{"compound": "TaNbPdNi", "space_group": "P4mm", "method": "PET-OMat-S (machine-learned potential)", "elastic modulus C44 [GPa]": 89.84, "polycrystalline Poisson's ratio ν (Hill average)": 0.371}
{"compound": "Hf₃TiPd₂", "space_group": "No. 99", "method": "HSE", "mean atomic volume [Å3/atom]": 18.6}
{"compound": "4H-Ag", "space_group": "No. 194", "system": "ε_[11-20] = -1.2%, uniaxial", "method": "MACE-MPA-0 (machine-learned potential)", "mean atomic volume [Å3/atom]": 18.0, "lab value": "unstrained Ag (P63/mmc): volume = 18.04 Å³/atom (diffraction)"}
{"compound": "Ga₄P₃As", "space_group": "No. 166", "method": "HSE", "computed VBM–CBM gap [eV]": 0.00, "lab value": "GaP0.75As0.25 (alloy, F-43m): band gap = 2.12 eV (300 K, indirect, single-crystal epitaxial film, optical measurement)"}
{"compound": "Na2TlInBr4", "space_group": "P2/m", "system": "-1.5% uniaxial strain along [100]", "method": "N12-SX", "computed VBM–CBM gap [eV]": 3.35}
{"compound": "Fr2NaGaF6", "space_group": "Fm-3m", "method": "HSE", "lowest q = 0 optical phonon frequency ν_opt (minus sign if imaginary) [1/cm]": 61.33}
{"compound": "Ag3TaSSe3", "space_group": "R3m", "method": "HLE17", "hole effective mass mh* harmonically averaged over directions [m_e]": 0.933}
{"compound": "HfZrSnSe₆", "space_group": "No. 149", "system": "(0001) plane strained biaxially by -0.5%", "method": "rVV10", "computed VBM–CBM gap [eV]": 0.00}
{"compound": "Cd2Sn3O8", "space_group": "C2/m", "system": "at 3 GPa", "method": "r2SCAN+D3(BJ)", "computed VBM–CBM gap [eV]": 2.00}
{"compound": "Hf₃TiN₄", "space_group": "No. 25", "method": "r²SCAN", "mean atomic volume [Å3/atom]": 11.1}
{"compound": "CuGaSn", "space_group": "No. 129", "method": "WC", "density of states within about 0.2 eV of the Fermi energy [states/eV per atom]": 0.372}
{"compound": "NbPt", "space_group": "Pmma", "system": "+1.6% uniaxial strain along [001]", "method": "r2SCAN+D3(BJ)", "computed VBM–CBM gap [eV]": 0.00, "lab value": "unstrained NbPt (phase not stated): band gap = 0 eV (a metal, no gap)"}
{"compound": "B2 LaAg", "method": "WC", "mean atomic volume [Å3/atom]": 26.4, "lab value": "volume = 26.58 Å³/atom (diffraction)"}
{"compound": "Sc2InN3", "space_group": "P-3m1", "method": "r2SCAN0", "computed VBM–CBM gap [eV]": 3.11}
{"compound": "SrNiF₆", "space_group": "No. 166", "method": "r2SCANh", "mean atomic volume [Å3/atom]": 12.0, "lab value": "volume = 12.02 Å³/atom (diffraction)"}
{"compound": "Ag₂Cu₂TiSe₄", "space_group": "No. 121", "system": "in the Ag₂Cu₂TiS₄ lattice", "method": "GGA-PBEsol", "lowest q = 0 optical phonon frequency ν_opt (minus sign if imaginary) [1/cm]": 16.36}
{"compound": "LuO₃", "space_group": "No. 63", "method": "r2SCAN+rVV10", "mean atomic volume [Å3/atom]": 11.0}
{"compound": "MgCdSnS₃", "space_group": "No. 156", "method": "PET-OMat-S (machine-learned potential)", "lowest q = 0 optical phonon frequency ν_opt (minus sign if imaginary) [1/cm]": 59.50}
{"compound": "Sn₂Si₂Ge", "space_group": "No. 160", "system": "ε_[0001] = -0.8%, uniaxial", "method": "LAK", "remark": "doubtful: so small a gap may close between the k-points", "computed VBM–CBM gap [eV]": 0.04}
{"compound": "CaRu₂Al₃", "space_group": "No. 123", "method": "SevenNet-0 (machine-learned potential)", "lowest q = 0 optical phonon frequency ν_opt (minus sign if imaginary) [1/cm]": 82.98}
{"compound": "ZrTaV₂Ge₂", "space_group": "No. 99", "method": "r²SCAN", "ΔEf [eV atom⁻¹]": -0.59}
{"compound": "LiLa₂AgO₂Se₂", "space_group": "No. 115", "method": "GGA-PBEsol", "ΔEf [eV atom⁻¹]": -2.26}
{"compound": "KLi₂Sb", "space_group": "No. 166", "method": "r²SCAN", "mean atomic volume [Å3/atom]": 27.8}
{"compound": "Li2In2S3Se", "space_group": "C2", "method": "PET-MAD-S 1.6 (machine-learned potential)", "mean atomic volume [Å3/atom]": 23.6}
{"compound": "FeC₂N₂Se₂", "space_group": "No. 12", "method": "HSE", "remark": "not the ground state", "computed VBM–CBM gap [eV]": 2.47}
{"compound": "chalcopyrite ZnGeAs2", "space_group": "I-42d", "system": "at 2 GPa", "method": "GGA-PBEsol", "lowest q = 0 optical phonon frequency ν_opt (minus sign if imaginary) [1/cm]": 62.85}
{"compound": "Al₈NP₇", "space_group": "No. 115", "system": "6 GPa", "method": "revTPSS", "computed direct band gap [eV]": 0.860}
{"compound": "Ta₇Ir", "space_group": "No. 139", "method": "AM05", "remark": "doubtful: it includes the strain energy of another functional's geometry", "ΔEf [eV atom⁻¹]": -0.21}
{"compound": "CaPtAl", "space_group": "P4/nmm", "method": "HSE", "lowest q = 0 optical phonon frequency ν_opt (minus sign if imaginary) [1/cm]": 82.25}
{"compound": "Au2AgSn", "space_group": "I-4m2", "method": "GGA-PBEsol", "ΔEf [eV atom⁻¹]": -0.09}
{"compound": "SrMg₂Ti₂O₇", "space_group": "No. 44", "system": "8 GPa", "method": "r²SCAN", "lowest q = 0 optical phonon frequency ν_opt (minus sign if imaginary) [1/cm]": -103.8, "mean electronic dielectric constant ε∞": 4.764, "polarization-averaged long-wavelength refractive index": 2.183}
{"compound": "CsScO₂", "space_group": "No. 129", "system": "in the RbScO₂ lattice", "method": "r²SCAN", "average nearest-neighbor distance [Å]": 2.182, "mean Cs-site bond distance (CN = 5) [Å]": 2.931}